Calculated properties

Task: estimate the PBEsol result for rhombohedral Sc5CuSe6S2 (space group R3m).
Answer: atomic volume 22.7 Å^3/atom

Task: estimate the LDA result for the (010) surface of MgHgZnS3 (space group Imm2) (4.0 Å film) (remark: doubtful: it includes the strain energy of another functional's geometry).
Answer: surface energy σ 0.53 J m⁻²

Task: estimate the r2SCAN result for the (110) face of tetragonal Nb2RhCo (space group P4/mmm) (7.9 Å film).
Answer: avg. NN distance r_NN 2.590 Å, extent of the slab's atomic coordinates along the surface normal 5.951 Å and shortest nearest-neighbor distance 2.545 Å

Task: estimate the SevenNet-0 (machine-learned potential) result for the (001) face of orthorhombic AlSn4 (space group Ccce) (9.9 Å film).
Answer: surface energy σ 0.25 J m⁻²

Task: estimate the LDA result for Cs2KRbMg2Cd2Sb4 (space group Fmm2) (remark: doubtful: the gap is so narrow that the bands may be inverted).
Answer: orientationally averaged effective hole mass (harmonic average) 0.342 m0

Task: estimate the PBEsol result for neutral V_Ba (site 3 of 3) in monoclinic Ba4Bi2O (space group P2_1/m) (28-atom cell) (remark: doubtful: the moment doesn't fit the electron count, so bands are partly filled on this k-mesh).
Answer: net magnetic moment of the simulation cell (spin only) 0.637 μB and highest spin moment of any atom 0.116 μB

Task: estimate the HSE06 result for the (100) surface of Al5P3As2 (space group C2) (4.4 Å film).
Answer: electron work function 4.81 eV

Q: What does PET-OMat-S (machine-learned potential) give for tetragonal Ti5CuAl4 (space group P4/mmm)?
A: The lowest ω_opt(Γ) (< 0 if imaginary) is 79.97 1/cm.

Q: What does PET-OMat-S (machine-learned potential) give for rhombohedral BaMg2Zn2Ge2 (space group R-3m)?
A: The Hill-averaged shear modulus G_H is 22.33 GPa, the Young's modulus E in the Hill approximation is 56.54 GPa, the elastic stiffness c11 is 65.91 GPa, the elastic stiffness c12 is 32.81 GPa, the elastic stiffness c13 is 18.21 GPa and the elastic stiffness c33 is 93.12 GPa.

Q: What does HSE06 give for the (11-20) surface of Sr2LaRh (space group R3m) (4.1 Å film) (remark: doubtful: the cells may differ in a second way, such as a distortion that only some of them made, so their differences needn't come from the stated change)?
A: The density of states within about 0.2 eV of the Fermi energy is 1.041 states/eV per atom.

Q: What does PBEsol give for monoclinic Mg2Zn8Se2Te5S3 (space group Pm)?
A: The average distance between Te and its 4 nearest neighbours is 2.625 Å and the average distance between S and its 4 nearest neighbours is 2.400 Å.

Task: estimate the PBEsol result for BC8 silicon.
Answer: atomic volume 18.0 Å^3/atom
Measurements on it find a volume of 18.26 Å³/atom (diffraction).